Computed values

hybrid DFT (HSE06) run on BaCo2Sb2 in I4/mmm, no. 139 (remark: doubtful: it relaxed to a cell whose proportions differ from the given one's by over 8%) finished: atomic volume = 25 Å3/atom
vdW-DF3-opt1 run on Se in Cmcm, no. 63 finished: atomic volume = 28 Å3/atom; vs observed: Se (P21/c): volume 28.47 Å³/atom (173 K, diffraction)
Vashishta (force field) run on 8H-SiC in P63mc finished: atomic volume = 10 Å3/atom; vs observed: volume 10.34 Å³/atom (8-layer polytype, diffraction)
HSE06+D3(BJ) run on ZrTeSe4 in C2/m, no. 12 finished: heat of formation = -0.7 eV atom⁻¹
SevenNet-0 (machine-learned potential) run on Cs3KH4O4 in P1, no. 1 finished: heat of formation = -1.3 eV atom⁻¹
DFT (r2SCAN) run on Ta4CuPtAl4 in Amm2, no. 38 finished: density of states N(E) averaged over approximately EF ± 0.2 eV = 0.514 states/eV per atom
DFT (r2SCAN) run on Zn6S2TeSe3 in P1, no. 1 finished: atomic volume = 23 Å3/atom
SCAN run on VPtGa in F-43m, no. 216 finished: heat of formation = -0.8 eV atom⁻¹